Computed values

Within r2SCAN+D3(BJ), CdI2-type magnesium iodide (biaxially strained by +2% in the (0001) plane, cell otherwise fixed) is found to have a computed smallest direct gap of 4.348 eV.

AlGa2N2Sb (No. 119) was studied in PBE, where its density equals 5.334 g/cm³, its mean distance to the nearest neighbour equals 2.131 Å, its lattice constant a equals 3.159 Å, its lattice constant c equals 19.73 Å and its mean distance from the N site to its 4 nearest neighbours equals 1.948 Å.

lead metasilicate (No. 221) was studied in r²SCAN, where its shear modulus (Hill average) equals 140.7 GPa, its Young's modulus (Hill average) equals 352.1 GPa, its elastic constant C11 equals 326.4 GPa, its elastic constant C12 equals 191.0 GPa and its elastic constant C44 equals 228.6 GPa. Experimentally, PbSiO3 (amorphous) has a Young's modulus of 44.08 GPa.

cubic strontium titanate (No. 221) was studied in PBEsol, where its mean electron mass equals 0.54 m_e. In experiments on it, the electron mass is 1.8 mₑ (roughly, a density-of-states mass, at light doping, below 9 K, from the electronic specific heat, on Nb-doped single crystals).

Within PET-OMat-S (machine-learned potential), Fe3Co3Cd2C2 (P4mm) is found to have an elastic constant C44 of 68.26 GPa, a Poisson's ratio (Hill average) of 0.302, a longitudinal speed of sound in a polycrystal of 5.718 km/s, a transverse speed of sound in a polycrystal of 3.047 km/s and an elastic Debye temperature of 449.7 K.

Within optB86b-vdW, VNBr (No. 65) (at 6 GPa) is found to have a net moment of 0.2 μB/atom.

Within EAM (force field), AlCuNiCo (No. 99) (remark: doubtful: it relaxed to a cell whose proportions differ from the given one's by over 8%) is found to have a lowest optical phonon at the zone centre (negative if imaginary) of 165.0 cm⁻¹.

Within PBE+U, V2BiKO6 (No. 99) is found to have an energy of formation of -2.2 eV/atom.

A 2D form of Ga2TeSe (uniaxial Δa/a_0 = +3%, with a the shortest lattice vector) was studied in PBE (remark: doubtful), where its ionization energy equals 5.6 eV.

Within PBEsol, CuNi (No. 187) is found to have a mean Fermi velocity of 3.446 10⁵ m/s, a largest spin moment on one atom of 0.189 μB and an energy relative to the P4/mmm structure of -21.09 meV/atom.

Within PBEsol, lithium bismuthate (No. 167) (at the lattice parameters of LiNbO3) is found to have a computed smallest direct gap of 1.274 eV. In the lab, unstrained LiBiO3 (Pccn) shows a band gap of 1.63 eV.

Within PW91, B1 zirconium nitride is found to have a density of states at the Fermi level of 0.338 states/eV per atom and a mean Fermi velocity of 10.21 10⁵ m/s.

AlGaO3 (No. 146) was studied in PBEsol, where its lattice constant a equals 4.890 Å, its lattice constant c equals 26.48 Å, its density equals 5.258 g/cm³, its mean distance to the nearest neighbour equals 1.887 Å and its shortest distance from Ga to another atom equals 1.902 Å.

Within LDA, tantalum disilicide (No. 139) (at the lattice parameters of WSi2) is found to have a density of states within about 0.2 eV of the Fermi level of 0.267 states/eV per atom and a mean Fermi velocity of 7.780 10⁵ m/s.

Within PBE, ZnCdSi2O6 (No. 146) (+3% strain applied along the [1-100] axis) is found to have a computed smallest direct gap of 3.115 eV.

Within PET-MAD-S 1.6 (machine-learned potential), WZrTe8 (No. 89) is found to have a lowest optical phonon at the zone centre (negative if imaginary) of 60.02 cm⁻¹.